Computed values

r2SCAN meta-GGA run on Ba2CuTeO6 (I4/mmm) finished: volume = 13.6 Å^3/atom [lab value: Ba2CuTeO6 (I4/m): volume = 13.50 Å³/atom (diffraction)]
r2SCANh run on LaTaN3 (P2_1/c) finished: volume = 13.6 Å^3/atom
rev-vdW-DF2 run on KPt2Se3 (R-3m) finished: volume = 25.3 Å^3/atom
r2SCAN meta-GGA run on Ca2Pd4InGe (Pmn2_1) finished: volume = 19.8 Å^3/atom